DFT results

Within DFT-PBEsol, Al₂Ni₂CoTi (Amm2, orthorhombic) is found to have a density of states within about 0.2 eV of the Fermi energy of 0.629 states/eV per atom.

Within r2SCAN+D3(BJ), ZrSe2 (Pca21) is found to have a bulk modulus K of 81 GPa.

Within DFT-PBE, delta2-MoN (pressure: 5 GPa) is found to have a change in cell volume of -1.388 %.

Within PBE+U, double perovskite ReCoSr₂O₆ is found to have a largest atomic spin magnetic moment of 2.480 Bohr magnetons.

La₂Sb₂TeSe (P2₁/m, monoclinic) (pressure: 3 GPa) was studied in CHGNet 0.3.0 (machine-learned potential), where its volume equals 28.8 A^3/atom.

Within MACE-MPA-0 (machine-learned potential), MnP-type PtGe (Pnma) (+1.6% biaxial strain in the (001) plane, other dimensions held) is found to have a strain-induced change in total energy of 8.197 meV/atom and a half-trace of the in-plane stress tensor (compression negative) of 4.655 GPa.

TiN₂S₆ (Fdd2, orthorhombic) was studied in DFT-r2SCAN (remark: doubtful: the gap is so narrow that the bands may be crossed or inverted), where its computed E_gap equals 0.10 eV.

Within DFT-PBE, CaPbTi2O6 (P4mm) (at 10 GPa) is found to have a computed E_gap of 2.05 eV.

Within DFT-r2SCAN, ordered WSe₀.₂₅Te₁.₇₅ (P3m1, trigonal) is found to have a computed minimum vertical band gap of 0.562 eV.

ordered BeI₁.₂₅Br₀.₇₅ (P1, triclinic) (pressure: 1.5 GPa) was studied in r2SCAN+D3(BJ), where its cell parameter a equals 6.659 Å, its length of lattice vector b equals 6.670 Å, its unit cell dimension c equals 8.038 Å, its volumetric mass density equals 4.405 g/cm3, its avg. NN distance rNN equals 2.274 Å and its minimum first-shell coordination distance d_min of Be equals 2.183 Å.

Within SevenNet-l3i5+D3(BJ) (machine-learned potential), NbNO (I4₁md, tetragonal) is found to have an E_form of -1.58 eV atom⁻¹.

Experimentally, unstrained GaInO3 (β-Ga2O3 type, C2/m) has a band gap of 3.3 eV (approximate). GaInO3 (R3c) (+3% biaxial strain in the (0001) plane, other dimensions held) was studied in HSE06@PBE, where its computed minimum vertical band gap equals 2.491 eV.

Within DFT-r2SCAN, ordered Hf₀.₅Ti₀.₅O₂ (Pc, monoclinic) (remark: doubtful) is found to have an electron band mass of 2.77 m₀.

Within DFT (LDA), MgCl₂ (P4̄m2, tetragonal) is found to have a G_VRH of 7.51 GPa, a polycrystalline Young's modulus (Hill) of 19.92 GPa, a ΔE (vs. R3̄m phase) of 151.3 meV/atom and a polycrystalline Poisson's ratio ν (Hill average) of 0.325.

Pb₂Ba₃ (P4₃2₁2, tetragonal) was studied in PBE+D3(BJ), where its E_form equals -0.61 eV atom⁻¹.

RbPbIClBr (Pmmm) was studied in PET-MAD-S 1.6 (machine-learned potential), where its G_VRH equals 8.28 GPa and its polycrystalline Young's modulus (Hill) equals 21.78 GPa.

Within DFT-PBE, Ge₇Si₅ (Cm, monoclinic) is found to have an E_form of 0.02 eV atom⁻¹.

Within MACE-MPA-0+D3(BJ) (machine-learned potential), ordered Mg₀.₅Zn₀.₅O (R3̄m, rhombohedral) is found to have a G_VRH of 84.61 GPa, a polycrystalline Young's modulus (Hill) of 217.6 GPa and a ΔE (vs. Cm phase) of -14.18 meV/atom.

In the lab, GaAs (F-43m) shows a volume of 22.59 Å³/atom (diffraction). wurtzite GaAs (P6₃mc, hexagonal) was studied in PBE+D3(BJ), where its volume equals 22.9 A^3/atom.

Within DFT-PBE, a sheet of Bi4Se3Te3 is found to have a computed minimum vertical band gap of 1.263 eV.

Within DFT-PBE, GeSi3 (Fmm2) (-2% biaxial strain in the (100) plane) is found to have a strain-induced change in total energy of 9.155 meV/atom and a half-trace of the in-plane stress tensor (compression negative) of -3.276 GPa.

PbCdSe2 (R-3m) (at 1 GPa) was studied in DFT-PBEsol, where its volume equals 24.9 A^3/atom.

Experimentally, CsPbF3 (Pm-3m) has a volume of 21.77 Å³/atom (diffraction). Within DFT-PBE, cubic CsPbF3 (Pm-3m) is found to have a volume of 23.6 A^3/atom.

Within DFT-r2SCAN, Ir₂Pt₂SiGe₃ (Pm, monoclinic) is found to have a mean distance d_avg of the 10 nearest atoms from the Ir site of 2.681 Å.